When TiBaO3 (P4mm) is measured, the volume is 12.86 Å³/atom (diffraction). With LDA, we obtain for tetragonal TiBaO3 a volume per atom of 12.3 A^3/atom.
Calculations on BaSr2CaIr4 [Pm] (1 + 1 superlattice) with mBEEF (remark: doubtful: it includes the strain energy of another functional's geometry) yield a ΔHf of -0.22 eV per atom.